Calculated properties

According to HSE06, Mg<sub>3</sub>NbAu<sub>4</sub> (P4/mmm) (+1% biaxial strain in the (001) plane) has an atomic volume of 18 Å³ per atom.
At the r2SCAN+rVV10 level, BaMgAuSi2 (I-4m2) shows a formation energy of -0.5 eV atom⁻¹.
According to rVV10, C8H8Sb2Se2 (C2/c) (at 3 GPa) has a ρ of 3.497 g/cc, a ⟨d<sub>NN</sub>⟩ of 1.375 Å and an average distance from the Sb site to its first coordination shell of 2.239 Å.
At the PBEsol level, Be<sub>3</sub>PbS<sub>4</sub> (P-43m) shows a formation energy of -0.6 eV atom⁻¹.
According to PBEsol, L10 PtFe (P4/mmm) (+0.8% biaxial strain in the (001) plane) (remark: not the ground state) has an ε<sub>zz</sub> (z normal to the (001) plane) of -0.817 %.
According to SCAN, Y2TaNbO8 (P2) has an electron effective mass of 3.96 m_e.
At the PBEsol level, CuZnHgBSe<sub>4</sub> (I-4) (+0.5% uniaxial strain along [100]) shows an atomic volume of 21 Å³ per atom.
According to r2SCAN, ZnInF<sub>6</sub> (R-3) (+1.2% uniaxial strain along [0001]) has an atomic volume of 13 Å³ per atom.
At the MACE-MPA-0 (machine-learned potential) level, Cd<sub>2</sub>Ge<sub>2</sub>As<sub>3</sub>P (C2) shows an atomic volume of 25 Å³ per atom.
According to PBEsol+DMFT, PtPd2Te3Se3 (R3) has a calculated band-gap energy of 0.0 eV.
According to r2SCAN+D3(BJ), SrVI<sub>4</sub> (P2/m) has a compression modulus of 15 GPa.
At the r2SCAN level, CuInSn (F-43m) (-1% uniaxial strain along [100]) shows an atomic volume of 21 Å³ per atom.
According to r2SCAN+rVV10, C<sub>2</sub>H<sub>12</sub>Ga<sub>2</sub>N<sub>2</sub> (P2<sub>1</sub>/c) (+1.5% shear strain between [001] and [010]) has an electron effective mass of 1.02 m_e.
At the r2SCAN level, C<sub>12</sub>H<sub>12</sub>Br<sub>4</sub>CuN<sub>2</sub> (P-1) (at 4 GPa) shows a density of electronic states g(E) within roughly 0.4 eV on either side of the Fermi level of 0.080 states/eV per atom.
According to r2SCAN-L, Pd3InSn2 (P6/mmm) (P6/mmm order with 60% unlike pairs) has a density of electronic states g(E) within roughly 0.4 eV on either side of the Fermi level of 0.356 states/eV per atom.
According to evGW0@PBEsol, SrSn<sub>3</sub>Ti<sub>4</sub>O<sub>12</sub> (Amm2) (at 8 GPa) has a calculated minimum vertical band gap of 2.987 eV.
Experimentally, C8H10ClN3O (P-1) at ambient pressure has a volume of 10.06 Å³/atom (150 K, diffraction). At the r2SCAN+D3(BJ) level, C<sub>8</sub>H<sub>10</sub>ClN<sub>3</sub>O (P-1) (at 1.5 GPa) shows an atomic volume of 9 Å³ per atom.
According to LDA, K2PdH6 (Fm-3m) has an electron effective mass of 0.55 m_e.
Measurements on WP (Pnma) find a volume of 14.39 Å³/atom (diffraction). At the PBEsol level, MnP-type tungsten phosphide (Pnma) shows an atomic volume of 14 Å³ per atom.
At the evGW@r2SCAN level, Na<sub>2</sub>RbAsF<sub>6</sub> (Fm-3m) shows a calculated minimum vertical band gap of 6.508 eV and a median photon energy of the optical transitions of 12.83 eV.
At the PBEsol level, Nb3VO10 (Pm) shows a formation energy of -2.6 eV atom⁻¹.
In experiments on Mn3Sn (P63/mmc), the bulk modulus is 64.5 GPa (hexagonal kagome, antiferromagnetic, single crystal, 300 K, resonant ultrasound spectroscopy). At the PBEsol level, hexagonal Mn3Sn (P63/mmc) shows a compression modulus of 172 GPa.
Experimentally, CO2 (Pa-3) at ambient pressure has a bulk modulus of 6.35 GPa (150 K, adiabatic). At the r2SCAN+D3(BJ) level, CO<sub>2</sub> (carbon dioxide) (P4<sub>2</sub>/mnm) (at 1.5 GPa) shows a compression modulus of 19 GPa.
At the PBE0 level, HgPbS<sub>2</sub> (P-4m2) shows an atomic volume of 31 Å³ per atom.
According to PBEsol+D3(BJ), a sheet of Sn2GeSe6 (+1% biaxial strain in its plane) has an elastic strain energy of 2.103 meV per atom and an average in-plane stress (tensile positive) of 0.875 N/m.
At the vdW-DF2 level, S (Cmcm) (at 1.5 GPa) (remark: doubtful) shows a harmonic average of the effective mass of holes over crystal directions of 0.661 m_e.
According to LDA, TiGe (P-6m2) (on the lattice of SnGe) has a density of electronic states g(E) within roughly 0.2 eV on either side of the Fermi level of 1.571 states/eV per atom, a mean carrier speed at the Fermi energy of 1.411 10⁵ m/s, a spin polarization near E<sub>F</sub> of -23.16 % and a maximum site-projected spin moment of 0.422 μ_B.
According to r2SCAN, LaErCu<sub>2</sub>Si<sub>2</sub> (P-3m1) has a density of electronic states g(E) within roughly 0.2 eV on either side of the Fermi level of 1.009 states/eV per atom, a spin polarization near E<sub>F</sub> of -72.56 % and a maximum site-projected spin moment of 2.851 μ_B.
According to GW (G0W0@r2SCAN), Pb5SnS3Te3 (P3m1) has a calculated minimum vertical band gap of 0.832 eV and a median photon energy of the optical transitions of 2.686 eV.
According to HSE06, AgZnVO<sub>4</sub> (I-4) has a length of lattice vector a of 5.177 Å, a length of lattice vector c of 8.205 Å, a ρ of 4.352 g/cc and a ⟨d<sub>NN</sub>⟩ of 1.839 Å.
At the SOGGA level, ordered Hf<sub>0.5</sub>Zr<sub>0.5</sub>C (P3m1) shows a calculated band-gap energy of 0.0 eV.
According to HSE06, Ba<sub>2</sub>TiTaO<sub>6</sub> (Fm-3m) (remark: doubtful: it includes the strain energy of another functional's geometry) has a formation energy of -3.2 eV atom⁻¹.